Calculations on lanthanum nickel oxide (LaNiO3) (#127) with r2SCAN+U yield a log moment slope with log volume of 1.36 and a hydrostatic bulk modulus of 178 GPa. Measurements on LaNiO3 (R-3c) find a bulk modulus of 188 GPa (powder, room-temperature measurement).
With r²SCAN, we obtain for Cr2P3 (C2/m) a nearest neighbours (P–P) of 2.20 Å and a nearest neighbours (Cr–P) of 2.31 Å.
With r²SCAN, we obtain for ScAg2Zn (I-4m2) a mean Bader charge (Sc) of 1.55 e, a mean Bader charge (Ag) of -0.62 e and a mean Bader charge (Zn) of -0.30 e.
Calculations on titanium copper nitride (Ti4Cu2N) (#227) with r²SCAN yield a quadrupole coupling size (N) of 0.146 MHz and a highest NQR line (N) of 0.110 MHz.